When Y2SeI2 (P-3m1) is calculated with r2SCAN+rVV10, the cell volume per atom is 31.3 Å3/atom.
We ran r²SCAN on WIrPt (Imm2) and found that its cell volume per atom is 14.9 Å3/atom.
We ran HSE06 on intermetallic RuOs3Al12 (Amm2) and found that its cell volume per atom is 17.4 Å3/atom.
When GdZr2Ni2RuSb3 (P3m1) is calculated with r²SCAN, the cell volume per atom is 20.5 Å3/atom.
When Mg2NiCuGeP (Pmm2) is calculated with PBEsol, the cell volume per atom is 15.0 Å3/atom.
We ran r²SCAN on ScHf4NbTc2O (P4/mmm) and found that its cell volume per atom is 17.3 Å3/atom.
We ran r²SCAN on Na4Sr(CN2)3 (Im-3m) and found that its cell volume per atom is 14.5 Å3/atom.
We ran r2SCAN+rVV10 on TlMg2SbO6 (P-1) and found that its cell volume per atom is 12.2 Å3/atom.
When Mo4Te5Se3 (Pm) is calculated with r2SCAN+rVV10, the cell volume per atom is 24.0 Å3/atom.
In the lab, HgIn2Te4 (I-4) shows a volume of 33.81 Å³/atom (diffraction). When the mercury indium telluride HgIn2Te4 (R3) is calculated with r²SCAN, the cell volume per atom is 38.9 Å3/atom.
When BaPb2Co3Ge3O12 (P63) is calculated with r2SCAN+U, the cell volume per atom is 15.2 Å3/atom.
When MnPtO4 (Pnc2) is calculated with r2SCAN+U, the cell volume per atom is 9.9 Å3/atom.
When the magnesium mercury silicide MgHgSi (F-43m) is calculated with r²SCAN, the cell volume per atom is 21.0 Å3/atom.
When CsRbZnPb (Pnma) is calculated with HSE06, the cell volume per atom is 44.0 Å3/atom.
We ran r2SCAN+U on the yttrium copper magnesium oxide Y3Cu8MgO16 (P1) and found that its cell volume per atom is 10.6 Å3/atom.
When In2SbTe4 (R-3m) is calculated with optB86b-vdW, the cell volume per atom is 31.5 Å3/atom.